Computed values

HSE06@PBE run on AlB3N2P2 (space group Cm), sheet, 2 layers (remark: doubtful) finished: ionization energy = 5.96 eV
DFT-HSE06 run on ordered W0.5Mo0.5O2, free-standing 2D crystal finished: ionization energy = 7.28 eV
DFT-PBEsol run on ferroelectric NaNO2(100) surface, 5.3 Å film finished: ionization energy = 5.31 eV
optB86b-vdW run on ordered In0.5Al0.5P(100) surface (space group P-4m2, tetragonal), 14.0 Å film finished: ionization energy = 5.43 eV
DFT-r2SCAN run on KYS2(11-20) surface (space group R-3m, rhombohedral), 4.1 Å film finished: ionization energy = 5.59 eV
DFT-r2SCAN run on CdZn3O4 (space group P3m1), (11-20) surface, 4.9 Å film finished: ionization energy = 6.04 eV
PBE0@PBE run on GaSe (space group P-6m2, hexagonal), free-standing 2D crystal, 3 layers finished: ionization energy = 6.00 eV; vs experimental value: GaSe (P-6m2): ionisation energy 5.4 eV (ultraviolet photoemission in ultrahigh vacuum)
WC run on KNa2Cl3 (space group Immm), (010) surface, 14.8 Å film finished: ionization energy = 6.17 eV